[rVV10] rhombohedral antimony (R-3m): lattice parameter along the a axis = 4.425 Å, cell length c = 11.678 Å; vs observed: a = 4.307, c = 11.273 Å (trigonal)
[RPBE] rhombohedral SbI3 (R-3) (remark: it relaxed far from the starting structure): lattice parameter along the a axis = 8.827 Å, cell length c = 27.472 Å; vs observed: a = 7.48 Å (BiI3 type)
[r2SCANh] C1b NiMnSb: lattice parameter along the a axis = 5.901 Å; vs observed: a = 5.93 Å (half-Heusler)
[MS2] orthorhombic VOCl (vanadium(III) oxide chloride) (Pmmn): lattice parameter along the a axis = 3.319 Å, cell parameter along the b axis = 3.766 Å, cell length c = 8.438 Å; vs observed: a = 3.78, b = 3.3, c = 7.91 Å (orthorhombic layered oxyhalide (FeOCl type), on the paper's own axes)
[r2SCAN meta-GGA] NaCl-type praseodymium arsenide: lattice parameter along the a axis = 6.090 Å; vs observed: a = 6.009 Å (NaCl type)
[RPBE] Th3P4-type La3Te4: lattice parameter along the a axis = 9.794 Å; vs observed: a = 9.621 Å (Th3P4 type)
[DFT (PBEsol)] NaMgF3 (Pnma): lattice parameter along the a axis = 5.506 Å, cell parameter along the b axis = 7.667 Å, cell length c = 5.355 Å; vs observed: a = 5.481, b = 7.641, c = 5.335 Å (125 K, diffraction, on the paper's own axes)
[optB86b-vdW] LiSrAlF6 (P-31c): lattice parameter along the a axis = 5.100 Å, cell length c = 10.261 Å; vs observed: a = 5.084, c = 10.21 Å (LiCaAlF6 type)
[rev-vdW-DF2] BaFe2Se3 (Pnma): lattice parameter along the a axis = 11.587 Å, cell parameter along the b axis = 5.354 Å, cell length c = 9.049 Å; vs observed: a = 11.932, b = 5.437, c = 9.165 Å (300 K, neutron powder diffraction, on the paper's own axes)
[r2SCAN-L] tetragonal thallium monosulfide (I4/mcm): lattice parameter along the a axis = 7.882 Å, cell length c = 6.945 Å; vs observed: a = 7.77, c = 6.79 Å (TlSe type, polycrystal, X-ray diffraction)
[revPBE] ferroelectric sodium nitrite: lattice parameter along the a axis = 3.821 Å, cell parameter along the b axis = 5.578 Å, cell length c = 5.737 Å; vs observed: a = 3.665, b = 5.358, c = 5.67 Å (diffraction, on the paper's own axes)
[r2SCAN+rVV10] cubic K2Zn(CN)4 (potassium zinc cyanide) (Fd-3m): lattice parameter along the a axis = 12.407 Å; vs observed: a = 12.54 Å (spinel)
[optB86b-vdW] monoclinic In2Na2GeS6 (Cc): lattice parameter along the a axis = 12.182 Å, cell parameter along the b axis = 7.810 Å, cell length c = 12.337 Å, interaxial angle β = 109.02 °; vs observed: a = 12.165, b = 7.821, c = 12.236 Å (single crystal, 293 K, single-crystal X-ray diffraction, on the paper's own axes)
[PBE+D3] cubic Cr23C6 (Fm-3m): lattice parameter along the a axis = 10.458 Å; vs observed: a = 10.638 Å (cubic)
[HSE06 hybrid DFT] tetragonal La3Si2 (P4/mbm): lattice parameter along the a axis = 7.945 Å, cell length c = 4.464 Å; vs observed: a = 7.87, c = 4.5 Å
[LAK] B1 potassium hydride: lattice parameter along the a axis = 5.605 Å; vs observed: a = 5.71 Å (rock salt)